Calculated properties

Task: estimate the HSE06@PBE result for an ultrathin sheet of ordered Sb2Se2.5S0.5 (space group Pmn21, orthorhombic) (1 layer thick) (remark: doubtful).
Answer: ionization potential (IP) 5.5 eV

As measured, GaS (P63/mmc) has an ionisation energy of 6.5 eV (ultraviolet photoemission in ultrahigh vacuum).
Task: estimate the DFT-LDA result for an ultrathin sheet of gallium(II) sulfide (space group R3m, rhombohedral) (layer count 4) (remark: doubtful).
Answer: ionization potential (IP) 5.8 eV